DFT results

We ran hybrid DFT (HSE06) on the Fe-Co-Ni compound Fe₄CoNi₂ (Fmm2) (under biaxial strain of +1% in the (001) plane) and found that its net magnetization is 2.14 μB per atom.

When palmierite-type Ba3Nb2O8 (R-3m) (at 1.5 GPa) is calculated with DFT (r2SCAN), the atomic volume is 17.1 Å3/atom. Experimentally, Ba3Nb2O8 (R-3m) at ambient pressure has a volume of 17.29 Å³/atom (diffraction).